Simulation summary

We ran rev-vdW-DF2 on trigonal CsCdTlCl6 (cesium cadmium thallium chloride) (space group P312, No. 149) and found that its V/N is 34.8 Å³/atom.
We ran HISS on monoclinic Fr6H2BrCl3 (space group Cm, No. 8) (-3% biaxial strain in the (100) plane) and found that its V/N is 41.4 Å³/atom.
When tetragonal CaAgZnSi2 (calcium silver zinc silicide) (space group I-4m2, No. 119) (+3% biaxial strain in the (001) plane) is calculated with PET-OMat-S (machine-learned potential), the V/N is 19.5 Å³/atom.
We ran MACE-MPA-0 (machine-learned potential) on tetragonal intermetallic IrSn2 (space group I4/mcm, No. 140) and found that its V/N is 20.2 Å³/atom. Experiment gives IrSn2 (Fm-3m) a volume of 21.22 Å³/atom (diffraction).
When triclinic Ga2MgSe3Te (space group P1, No. 1) (+1.5% uniaxial strain along [010]) is calculated with r²SCAN, the V/N is 27.5 Å³/atom.
When rhombohedral AgCa2O6I (space group R3, No. 146) (+3% uniaxial strain along [1-100]) is calculated with PBEsol, the V/N is 14.4 Å³/atom.
We ran HSE06 on cubic intermetallic ZrNbMoIr (space group F-43m, No. 216) and found that its V/N is 16.8 Å³/atom.
When monoclinic Ca2WO5 (calcium tungsten oxide) (space group C2/c, No. 15) is calculated with PBEsol, the V/N is 13.0 Å³/atom.
When cubic intermetallic ZrAuCuSn (space group F-43m, No. 216) is calculated with MACE-MPA-0 (machine-learned potential), the V/N is 18.8 Å³/atom.
When hexagonal chromium diboride (space group P63/mmc, No. 194) is calculated with r²SCAN, the V/N is 7.7 Å³/atom. Experimentally, CrB2 (P6/mmm) has a volume of 7.82 Å³/atom (diffraction).
When rhombohedral MgCdSSe (space group R3m, No. 160) (-1.5% biaxial strain in the (0001) plane) is calculated with PBEsol, the V/N is 24.9 Å³/atom.
When tetragonal intermetallic Sc4HfRu (space group P4/mmm, No. 123) is calculated with optB88-vdW, the V/N is 21.5 Å³/atom.
When CoPtSi (space group F-43m) is calculated with PBEsol, the V/N is 13.5 Å³/atom.
When tetragonal Cu2HOCl (space group P4mm, No. 99) is calculated with rVV10, the V/N is 13.7 Å³/atom.
When cubic ScHf3N4 (scandium hafnium nitride) (space group Pm-3m, No. 221) is calculated with PBEsol+SOC, the V/N is 11.3 Å³/atom.
When tetragonal Zn4RbP2As (space group P4/mmm, No. 123) is calculated with MACE-MPA-0+D3(BJ) (machine-learned potential), the V/N is 21.0 Å³/atom.